Formula & Symmetry & Case & Functional & Remark & Result & measured \\
\hline
O$_5$Sr$_2$Zn$_3$ & Immm, #71 & - & r2SCAN & - & shear modulus μ 58 GPa; E 150 GPa & - \\
Ge$_4$Hf$_4$Ni(010) & Pnma, #62 & NSP calculation & PBEsol & - & specific surface energy 1.8 J m⁻² & - \\
CsIn5S8 & C2/m & - & the study of doping limits (r²SCAN+rVV10, against HSE06's band edges) & - & n-type pinning energy below the CBM 0.025 eV & - \\
GaMn$_6$N$_2$Zn & Fm-3m, #225 & - & r2SCAN & - & cell volume per atom 12 A^3/atom & - \\
LaMn$_{16}$Rh$_{15}$Si$_{16}$ & Cm, #8 & - & r2SCAN & - & shear modulus μ 55 GPa; E 146 GPa & - \\
Hf2Si & I4/mcm & neutral Hf vacancy, Hf-rich & r2SCAN & - & ΔE$_f$ 4.8 eV & - \\
InO$_4$Ru & P2$_1$/c, #14 & - & r²SCAN+rVV10 & - & shear modulus μ 81 GPa; E 214 GPa & - \\
P$_2$S$_6$Sn & R3, #146 & - & r²SCAN+rVV10 & - & net magnetic moment μ 0.0 μ_B/atom & - \\
InOBr & Pmmn & - & r²SCAN+rVV10 & - & separation between the STH level and the top of the valence band 1.42 eV; self-trapping energy of the hole polaron 0.402 eV & - \\
Cu$_2$GaLa$_2$(061) & Cmmm, #65 & - & r2SCAN & perhaps lowered by a distortion & specific surface energy 0.9 J m⁻² & - \\
xilingolite (Bi$_2$Pb$_3$S$_6$) & - & - & r2SCAN & - & high-frequency dielectric constant ε$_∞$ (r2SCAN) 12.66 & - \\
C40 TiSi2 & P6222 & - & r2SCAN & - & ΔE$_f$ -0.5 eV per atom & TiSi2 (orthorhombic, Fddd): formation enthalpy -42.9 kcal/mol \\
BiCl$_4$Rb & P2/c, #13 & - & r²SCAN+rVV10 (on a learned potential's structures, which DFT didn't relax again where its forces were small, with any size correction from that potential's own relaxations) & - & diffusion barrier of chlorine vacancies along the easiest route 0.118 eV & - \\
AlAsGa$_2$Se$_3$ & Cm, #8 & - & r²SCAN+rVV10 & - & cell volume per atom 24 A^3/atom & - \\
Sr2Cd2P3 & C2/m & - & r2SCAN & - & net magnetic moment μ 0.0 μ_B/atom & - \\
AgMnO$_4$ & P2$_1$/c, #14 & - & r2SCAN & - & cell volume per atom 13 A^3/atom & volume 13.93 Å³/atom (diffraction) \\
CuHfPd & I4mm, #107 & - & r2SCAN & - & net magnetic moment μ 0.0 μ_B/atom & - \\
Au$_3$Zr$_5$(001) & P4/mmm, #123 & - & r2SCAN & - & specific surface energy 1.5 J m⁻² & - \\
CrRhTi$_2$ & P4/mmm, #123 & - & r2SCAN & the magnetic order is undecided & largest site-resolved magnetic moment 1.62 μB; saturation magnetisation μ_0M_s 0.17 T; magnitude of the spin polarisation P at the Fermi energy 59 %; energy of the lowest non-ferromagnetic order relative to the ferromagnetic state 0.0 meV per magnetic atom & - \\
CdO$_8$Tc$_2$ & P-3m1, #164 & - & rev-vdW-DF2 & - & calculated minimum direct energy gap 3.43 eV & - \\
Se$_3$Tl$_2$ & C2/c, #15 & - & HSE06 & - & calculated minimum direct energy gap 1.36 eV; calculated band gap with SOC 1.01 eV & - \\
In$_5$Sb$_3$SnTe & P1, #1 & - & r2SCAN & - & bulk elastic modulus 40 GPa & - \\
AsO$_4$TlZn & P2$_1$, #4 & - & a hybrid's calculation of manganese's light (HSE06 ΔSCF on r²SCAN+U's structure, scaled to measurement) & - & photon energy of Mn(II) emission 2.231 eV & - \\
Ag$_2$Gd & I4/mmm, #139 & - & r2SCAN & - & net magnetic moment μ 0.0 μ_B/atom & - \\
LiO$_4$Sc$_3$ & Pm-3m, #221 & - & r²SCAN+rVV10 & - & crystal density 4.15 g/cm³; energy above the lowest-energy combination of other phases 5 meV atom⁻¹; cohesive energy E$_c$ 6.48 eV per atom; electronic density of states at the Fermi level N(E$_F$) 0.20 per eV per atom & - \\
Tb3NS3 & Pnma & start: r²SCAN & G0W0@r²SCAN & 4f levels left out & smallest direct quasiparticle gap from G0W0 on top of r2SCAN 2.69 eV; direct QP gap minus fundamental QP gap (G_0W_0 from r2SCAN) 0.00 eV & - \\
C$_2$Nb$_3$Sn$_2$Ti & P3m1, #156 & - & r2SCAN & 23% if the elements aren't told apart & fractional area of the dominant set of symmetry-equivalent faces on the Wulff polyhedron 18 % & - \\
beta-Cd$_3$O$_6$Te(11-20) & - & - & r2SCAN & - & molecular H$_2$ adsorption energy (DFT, r2SCAN) -0.13 eV & - \\
NbW & Cmmm, #65 & - & r2SCAN & - & cell volume per atom 17 A^3/atom & - \\
NbSi(211) & Pnma, #62 & - & r²SCAN+rVV10 & - & work function φ 4.2 eV & - \\
Bi$_8$CrIn$_4$Nb$_3$O$_{28}$(010) & P1, #1 & - & r2SCAN & - & specific surface energy 0.7 J m⁻² & - \\
C40 NbSi2 & P6222 & dilute Cu solute & r2SCAN & - & copper heat of solution 0.88 eV; solution enthalpy ΔH$_{sol}$ of Cu at the solid solubility limit 1.16 eV; change in supercell volume due to one Cu atom 1.2 Å³ & - \\